First-principles data

compound & space group & system & method & remark & result & experiment \\
\hline
anticotunnite lithium oxide & - & (100) biaxial strain, ε = +1.5% & PBEsol & - & orientationally averaged effective hole mass (harmonic average) 1.501 mₑ; strain energy E$_{s}$ 1.265 meV/atom; average in-plane stress (tensile positive) 2.379 GPa & - \\
AgAl$_{3}$P$_{2}$Se$_{2}$ & P$\bar{4}$m2 & - & r2SCAN & - & ΔH$_{f}$ -0.73 eV per atom & - \\
InSeS & C2/m & - & vdW-DF2 & without LO-TO splitting & highest-frequency Γ mode without LO–TO splitting 263 cm⁻¹ & - \\
ordered Ga$_{0.2}$Al$_{0.8}$As$_{0.2}$Sb$_{0.8}$ & Imm2 & - & PBEsol & - & effective mass of electrons 0.08 mₑ & - \\
FeNiCu$_{2}$ & P4mm & - & HSE06 & - & electronic density of states near the Fermi level (within about 0.2 eV) 0.293 states/eV per atom; spin polarisation near the Fermi level -26.15 %; maximum atom-resolved spin moment 3.065 μ_B & - \\
Ni$_{2}$AgPb & Fm$\bar{3}$m & - & r2SCAN & - & Poisson's ratio (Voigt–Reuss–Hill average) 0.399 & - \\
MoSn2SSe5 & P3m1 & - & r2SCAN+rVV10 & - & ΔH$_{f}$ -0.40 eV per atom & - \\
C$_{18}$H$_{12}$AuS$_{12}$ & P$\bar{1}$ & - & r2SCAN+D3(BJ) & - & volume 12.7 Å³/atom & volume = 12.71 Å³/atom (9 K, diffraction) \\
Ge$_{2}$Sb$_{2}$Se$_{5}$ & Cm & +1.5% strain applied along the [100] axis & r2SCAN & doubtful: the cells may differ in a second way, such as a distortion that only some of them made, so their differences needn't come from the stated change & strain energy E$_{s}$ -0.026 meV/atom; σ (uniaxial, tension positive) -0.469 GPa & - \\
ordered CaAl$_{1.5}$Ga$_{2.5}$ & C222 & - & r2SCAN+SOC & - & volume 19.8 Å³/atom & - \\
LiCdBN$_{2}$ & I$\bar{4}$m2 & - & r2SCAN & - & ΔH$_{f}$ -0.53 eV per atom & - \\
NbMoSi$_{2}$C$_{4}$ & P3m1 & - & HISS & - & theoretical band-gap energy 0.00 eV & - \\